Simulation summary

Formula; Space group; System; Method; Remark; Result; experimental value
HgO; P3_221; neutral O vacancy defect, biaxially strained by -0.75% in the (0001) plane, cell of 24 atoms; revPBE+D3(BJ); -; "computed width of the largest electronic gap close to EF 1.506 eV; computed energy gap between occupied and unoccupied states 1.506 eV"; undoped HgO (Pnma): band gap 1.9 eV (powder)
ScSbSTe2; -; ultrathin sheet; DFT-HSE06; doubtful; electron affinity χ 3.17 eV; -
Mn4Fe8CoNi3; I4mm; -; DFT-PBEsol; -; net spin moment 1.92 Bohr magnetons per atom; -
SnPtSe4; C2/m; -; PBE+D3(BJ); -; ΔEf -0.37 eV per atom; -
BiFe2AlO6; R3; neutral Al vacancy defect, 40-atom simulation cell; r2SCAN0; doubtful; computed width of the largest electronic gap close to EF 1.707 eV; -
β-Si3N4; P63/m; (0001) surface, 7.3 Å film; PBE0@PBE; -; computed Eg (direct) 4.088 eV; bulk Si3N4 (γ, spinel, Fd-3m): band gap 5.05 eV
Rb4Ca3CdCl12; Im-3m; -; DFT (LDA); -; "theoretical density 2.973 g/cm3; mean nearest-neighbor separation 2.796 Å; lattice parameter along the a axis 10.38 Å; average distance between Ca and its 6 nearest neighbours 2.606 Å; average distance between Cd and its 6 nearest neighbours 2.557 Å"; -
TiGeSi (0 0 1) surface; C2/c; film thickness 4.3 Å; DFT-PBE; -; computed energy gap 0.00 eV; -